First-principles data

formula, symmetry, case, functional, remark, result, expt.
Cs2Sr2(CO3)3, I213, -, r2SCAN meta-GGA, -, 1D u_rms(Cs) at 298 K 0.132 Å; 1D u_rms(Sr) at 298 K 0.118 Å; 1D u_rms(C) at 298 K 0.117 Å; 1D u_rms(O) at 298 K 0.169 Å, -
Mo2B/InAlP2(001) contact, -, -, r2SCAN meta-GGA, -, interfacial energy σ 1.20 J/m², -
trigonal RbLiOsBr6, P312, 189Os Mössbauer spectroscopy, r²SCAN+rVV10, -, Os Mössbauer quadrupole coupling constant e²qQ -26.85 mm/s; electric field gradient (EFG) V_zz at osmium nuclei -37.7 ×10²¹ V/m²; osmium electric field gradient (EFG) asymmetry parameter 0.00, -
BGO (bismuth germanate), -, Sb_Ge defect, r²SCAN with HSE06 band edges, -, classical barrier for electron capture by multiphonon emission at a center of charge 0 0.17 eV, -
orthorhombic BaIrGe2, Cmcm, -, r2SCAN meta-GGA, -, abs(C_Q) for Ir 129 MHz; highest pure quadrupole resonance frequency of iridium 72.7 MHz, -
hexagonal CaAuIn, P-6m2, 197Au Mössbauer spectroscopy, r2SCAN meta-GGA, -, QS(Au) 3.77 mm/s; electric field gradient (EFG) V_zz at gold nuclei 35.5 ×10²¹ V/m²; gold electric field gradient (EFG) asymmetry parameter 0.00, -
3C-silicon carbide, -, B_i defect, DD-RSH-CAM, further charges may be stable, "zero-phonon line for hole capture in charge state +2 1.55 eV; lattice reorganization energy λ (h⁺ capture, initial q = +2) 0.77 eV; emission maximum assuming radiative hole capture by a center of charge +2 0.78 eV", -
La3CoGa2, C2/c, -, r2SCAN meta-GGA, -, elastic stiffness constant C11 84.3 GPa; elastic stiffness constant C12 39.9 GPa; elastic stiffness constant C13 31.8 GPa; elastic stiffness constant C22 99.6 GPa; elastic stiffness constant C23 44.3 GPa; elastic stiffness constant C33 89.8 GPa, -
orthorhombic Cu3AsSe2S2, Fmm2, -, r2SCAN meta-GGA, -, Se a-axis RMS displacement at 298 K 0.105 Å; rms vibrational amplitude of Se in the b direction at 298 K 0.095 Å; rms vibrational amplitude of selenium in the c direction at 298 K 0.099 Å; S a-axis RMS displacement at 298 K 0.099 Å; rms vibrational amplitude of S in the b direction at 298 K 0.100 Å; rms vibrational amplitude of sulfur in the c direction at 298 K 0.101 Å, -
orthorhombic La3InGe, Fmmm, -, r2SCAN meta-GGA, -, electric field gradient (EFG) V_zz at indium nuclei 4.55 ×10²¹ V/m²; indium electric field gradient (EFG) asymmetry parameter 0.02; abs(C_Q) for In 84.9 MHz; highest pure quadrupole resonance frequency of indium 14.2 MHz; electric field gradient (EFG) V_zz at germanium nuclei 8.91 ×10²¹ V/m²; germanium electric field gradient (EFG) asymmetry parameter 0.20, -
monoclinic PaOBr, P2/m, -, r²SCAN+rVV10, -, calculated VBM–CBM gap 0.27 eV, -
orthorhombic Sr3AuZn, Pmmn, 197Au Mössbauer spectroscopy, r2SCAN meta-GGA, -, QS(Au) 1.60 mm/s; electric field gradient (EFG) V_zz at gold nuclei 14.3 ×10²¹ V/m²; gold electric field gradient (EFG) asymmetry parameter 0.57, -
tetragonal Ti5AuIn4, P4/mmm, 197Au Mössbauer spectroscopy, r2SCAN meta-GGA, -, QS(Au) -2.12 mm/s; electric field gradient (EFG) V_zz at gold nuclei -20.0 ×10²¹ V/m²; gold electric field gradient (EFG) asymmetry parameter 0.00, -
monoclinic CaEu2IrO6, P2_1/c, 193Ir Mössbauer spectroscopy, r2SCAN meta-GGA, -, QS(Ir) -1.72 mm/s; electric field gradient (EFG) V_zz at iridium nuclei -10.9 ×10²¹ V/m²; iridium electric field gradient (EFG) asymmetry parameter 0.36, -
rhombohedral NiAuSn6, R-3, 197Au Mössbauer spectroscopy, r2SCAN meta-GGA, -, QS(Au) 0.50 mm/s; electric field gradient (EFG) V_zz at gold nuclei 4.72 ×10²¹ V/m²; gold electric field gradient (EFG) asymmetry parameter 0.00, -
Sb2TeSe2(0001) [R3m]/Ba2SnO4(001) [I4/mmm] heterojunction, -, -, r²SCAN+rVV10 with HSE06 band edges, this method missed its lab check, band offset VBM(Sb2TeSe2) − VBM(Ba2SnO4) 0.53 eV, -
rhombohedral RbBrCl2, R-3m, -, r²SCAN+rVV10 shifted to the HSE06 gap, -, direct-transition absorption onset at α = 10 × 10⁴ cm⁻¹ 4.37 eV, -
trigonal Ba3Fe2ScO9, P-3m1, -, r2SCAN meta-GGA, -, Curie temp. 273 K, -
BaTi2O5, C2/m, -, GW (G0W0 from r²SCAN), -, calculated VBM–CBM gap 3.47 eV, "BaTi2O5 (C2): optical gap 3.4 eV (roughly, at an unstated temperature, from the optical absorption edge, on a single crystal)"
orthorhombic Sc2Mn3Co, Cmcm, -, r²SCAN + spin-orbit coupling, -, magnetocrystalline anisotropy K 1.10 MJ/m³; magnetic anisotropy energy (MAE) 0.16 meV per magnetic atom, -
hexagonal AuScO2, P6_3/mmc, -, r2SCAN meta-GGA, -, electric field gradient (EFG) V_zz at gold nuclei -28.0 ×10²¹ V/m²; gold electric field gradient (EFG) asymmetry parameter 0.00; abs(C_Q) for Au 370 MHz; highest pure quadrupole resonance frequency of gold 185 MHz, -
triclinic Ag6Mo10O33, P-1, "vanadium substitutional on molybdenum, Wyckoff position 2i (0.18, -0.0, 0.68), chemical potentials set by the decomposition products", r²SCAN with HSE06 band edges, further charges may be stable, formation energy at the VBM for charge state -1 2.23 eV, -
cubic YCu3Ni4O12, Im-3, -, r2SCAN meta-GGA, -, spin-wave stiffness 377 meV Å²; A_ex 3.3 pJ/m, -
orthorhombic NaRhZrO4, Imma, "Nb_Zr defect, in the growth limit that most favours this defect", r²SCAN with HSE06 band edges, -, formation energy at the VBM for charge state +1 -0.86 eV; formation energy at the VBM for charge state 0 1.07 eV; formation energy at the VBM for charge state -1 3.25 eV, -